| compound | space group | method | bulk modulus B0 [GPa] | experiment |
|---|---|---|---|---|
| MgSe | Pm-3n | r2SCAN+rVV10 | 40 | MgSe (Fm-3m): bulk modulus 62.8 GPa (powder, energy-dispersive X-ray diffraction under pressure) |
| Zr₄PtAg | P4/mmm, tetragonal | r2SCAN meta-GGA | 125 | - |
| ZnMoN₂ | P6₃/mmc, hexagonal | r2SCAN meta-GGA | 276 | - |
| rock-salt germanium monotelluride | - | r2SCAN+rVV10 | 54 | GeTe (R3m): bulk modulus 36.7 GPa (resonant ultrasound spectroscopy at room temperature) |
| MgRuRhGe | F-43m, cubic | r2SCAN meta-GGA | 192 | - |
| Sr₂Ir₃PdSi₄ | P-4m2, tetragonal | r2SCAN meta-GGA | 138 | - |
| Zn₂SnSiN₄ | Pmn2₁, orthorhombic | r2SCAN meta-GGA | 181 | - |
| niobium mononitride (NbN) | Fm-3m, cubic | r2SCAN meta-GGA | 326 | bulk modulus 319 GPa (on a polycrystal) |
| La₂MgPtO₆ | R-3, rhombohedral | r2SCAN meta-GGA | 163 | - |
| ZrCuP | I4/mmm, tetragonal | r2SCAN meta-GGA | 150 | - |
| Mg2PtAg | Fm-3m | r2SCAN meta-GGA | 101 | - |
| CsMnAs | P4/nmm | r2SCAN+rVV10 | 25 | - |
| strontium hydroxide chloride (Sr(OH)Cl) | P6₃mc, hexagonal | r2SCAN meta-GGA | 40 | - |
| iron diantimonide (FeSb₂) | I4/mcm, tetragonal | r2SCAN meta-GGA | 79 | FeSb2 (orthorhombic marcasite-type, Pnnm): bulk modulus 84 GPa (high-pressure compression experiment) |
| Cd₄Be₃Si₃O₁₂Te | P-43n, cubic | r2SCAN meta-GGA | 121 | - |
| TaFeRu2 | Fm-3m | r2SCAN meta-GGA | 254 | - |
| Ba₂CaSnS₄ | P2/m, monoclinic | r2SCAN+rVV10 | 53 | - |
| TiFeIrGa | F-43m | r2SCAN meta-GGA | 201 | - |
| BaOs₄Sb₁₂ | Im-3, cubic | r2SCAN meta-GGA | 107 | - |
| AgPdSbO₄ | Imma, orthorhombic | r2SCAN meta-GGA | 120 | - |
| Sc₂NiGe | P2₁/m, monoclinic | r2SCAN meta-GGA | 101 | - |
| Ba₂Pd₂Cu | Immm, orthorhombic | r2SCAN meta-GGA | 48 | - |
| Zr₂Ni₃ | Fdd2, orthorhombic | r2SCAN meta-GGA | 157 | - |
| Er₃Ir₃Ga₈ | Immm, orthorhombic | r2SCAN meta-GGA | 113 | - |
| Sc₃Au₄Si₂ | C2/m, monoclinic | r2SCAN meta-GGA | 120 | - |
| MoRh6Zn5 | Cmmm | r2SCAN meta-GGA | 208 | - |
| ZrMnPd₆ | P4/mmm, tetragonal | r2SCAN meta-GGA | 169 | - |
| Ba₂(C₃O₃N₃)(OCN) | P-1, triclinic | r2SCAN meta-GGA | 47 | - |
| LaPdSbO₆ | P-31c, trigonal | r2SCAN meta-GGA | 147 | - |
| Ca₂Pd₇ZnP₃ | I-4m2, tetragonal | r2SCAN meta-GGA | 129 | - |
| Ba₂TiSe₃S | Immm, orthorhombic | r2SCAN+rVV10 | 57 | - |
| TiTaAlC | P-6m2, hexagonal | r2SCAN meta-GGA | 178 | - |